{"compound": "Al2AgO3I", "space_group": "Cm, no. 8", "method": "DFT-r2SCAN", "remark": "without LO-TO splitting", "highest Γ-point phonon frequency [cm^-1]": 888}
{"compound": "AlInCu2S4", "space_group": "I-42m, no. 121", "system": "-4.5% strain along the [001] axis, no transverse cell relaxation", "method": "HISS", "computed band gap Eg [eV]": 2.52}
{"compound": "BiCa2LiO", "space_group": "P4/mmm, no. 123", "method": "DFT (LDA)", "enthalpy of formation [eV atom⁻¹]": -1.91}
{"compound": "cubic perovskite HgCsCl3", "method": "PBEsol+SOC", "lowest zone-center optical phonon frequency (negative if imaginary) [cm^-1]": 36.85}
{"compound": "BiIn4N3", "space_group": "P-43m, no. 215", "method": "DFT-r2SCAN", "speed of sound (longitudinal, polycrystalline) [km/s]": 4.029, "transverse wave speed cT in a polycrystalline solid [km/s]": 1.689, "elastic-constant Debye temperature TD [K]": 209.2}
{"compound": "HfOTe", "space_group": "P4/nmm, no. 129", "method": "B1WC", "computed lowest direct bandgap [eV]": 2.089}
{"compound": "Cu2TiSTe2", "space_group": "C2/m", "method": "DFT-HSE06", "computed band gap Eg [eV]": 0.59}
{"compound": "Ir2Zr2La", "space_group": "I4/mmm, no. 139", "method": "MS2", "remark": "doubtful: it includes the strain energy of another functional's geometry", "enthalpy of formation [eV atom⁻¹]": -0.71}
{"compound": "Al3Ca2", "space_group": "Fdd2, no. 43", "method": "DFT-r2SCAN", "intrinsic resistivity at 300 K [micro-ohm cm]": 58.9}
{"compound": "AlInMg3S6", "space_group": "R3m, no. 160", "method": "rVV10", "C13 [GPa]": 40.43, "C33 [GPa]": 99.71, "C44 [GPa]": 12.81, "Poisson's ratio (Voigt–Reuss–Hill average)": 0.373}
{"compound": "Y2GaAg", "space_group": "Fm-3m", "method": "DFT-PBEsol", "computed band gap Eg [eV]": 0.00}
{"compound": "β-GaSe", "space_group": "P6_3/mmc, no. 194", "system": "uniaxial strain ∥ [1-100]: +1.5%", "method": "CAM-B3LYP", "computed band gap Eg [eV]": 4.19, "measured": "unstrained GaSe (P63/mmc): band gap = 1.98 eV (295 K, optical absorption)"}
{"compound": "Al2In2PAsSb2", "space_group": "Fmm2", "system": "+2% uniaxial strain along [100]", "method": "DFT-r2SCAN", "volume [Å³ per atom]": 28.2}
{"compound": "Cd2NaCsP2", "space_group": "P-3m1, no. 164", "method": "DFT-HSE06", "computed band gap Eg [eV]": 1.02}
{"compound": "tetragonal TiPbO3", "space_group": "P4mm, no. 99", "method": "vdW-DF2", "remark": "doubtful: it relaxed to a cell whose proportions differ from the given one's by over 8%", "volume [Å³ per atom]": 14.8, "measured": "volume = 12.63 Å³/atom (diffraction)"}
{"compound": "FeMnO3", "space_group": "R3, no. 146", "method": "PBEsol+SOC", "computed band gap Eg [eV]": 0.00}
{"compound": "GaHgSSe", "space_group": "R3m, no. 160", "method": "optB88-vdW", "remark": "doubtful: it includes the strain energy of another functional's geometry", "enthalpy of formation [eV atom⁻¹]": -0.18}
{"compound": "Mg2BaH6", "space_group": "P4/mmm, no. 123", "method": "PBE0", "lowest zone-center optical phonon frequency (negative if imaginary) [cm^-1]": 152.6}
{"compound": "ZrHf3O8", "space_group": "P2/m, no. 10", "method": "DFT-r2SCAN", "computed band gap Eg [eV]": 4.28}
{"compound": "GeMo3C3Sn", "space_group": "Amm2, no. 38", "method": "DFT-PBEsol", "lowest zone-center optical phonon frequency (negative if imaginary) [cm^-1]": 63.84}
{"compound": "PdFrO2", "space_group": "Cmcm, no. 63", "method": "r2SCAN+D3(BJ)", "volume [Å³ per atom]": 24.7}
{"compound": "Na2RbSbO4", "space_group": "I-42m, no. 121", "system": "+2% (001) biaxial strain", "method": "r2SCAN+D3(BJ)", "volume [Å³ per atom]": 16.9}
{"compound": "Sn2GeSi", "space_group": "Pmm2, no. 25", "system": "uniaxial strain ∥ [010]: -1.5%", "method": "DFT-PBEsol", "volume [Å³ per atom]": 27.5}
{"compound": "SnSc2Se4", "space_group": "Fd-3m, no. 227", "method": "PET-MAD-S 1.6 (machine-learned potential)", "lowest zone-center optical phonon frequency (negative if imaginary) [cm^-1]": 57.68}
{"compound": "Pt6TaMg", "space_group": "Cmmm, no. 65", "method": "EAM (force field)", "bulk modulus B0 [GPa]": 191}
{"compound": "WMoGeSi3", "space_group": "P4/mmm", "method": "DFT-PBEsol", "remark": "without LO-TO splitting", "highest Γ-point phonon frequency [cm^-1]": 436}
{"compound": "SnAg5", "space_group": "R32, no. 155", "method": "MACE-MPA-0 (machine-learned potential)", "bulk modulus B0 [GPa]": 64}
{"compound": "CNH6F", "space_group": "R3m, no. 160", "system": "(0001) biaxial strain, ε∥ = +1.5%, ε⊥ = 0", "method": "r2SCAN+D3(BJ)", "elastic strain energy [meV per atom]": 0.807, "mean in-plane normal stress in the tension-positive convention [GPa]": 1.031}
{"compound": "Ga6CuCa", "space_group": "P4/mmm, no. 123", "method": "DFT-PBEsol", "density of states within about 0.2 eV of the Fermi energy [states/eV per atom]": 0.204}
{"compound": "Mg2CdO3", "space_group": "P-3m1", "method": "DFT-r2SCAN", "cell parameter a [Å]": 3.078, "unit-cell edge length c [Å]": 7.711, "ρ [g cm⁻³]": 5.486, "average nearest-neighbor distance ⟨dNN⟩ [Å]": 2.156}
{"compound": "MgCu2Zn", "space_group": "Fm-3m", "method": "PET-OMAD-S (machine-learned potential)", "bulk modulus B0 [GPa]": 93}
{"compound": "AlGa2CuIr2Ti3", "space_group": "Amm2, no. 38", "method": "DFT-PBEsol", "bulk modulus B0 [GPa]": 180}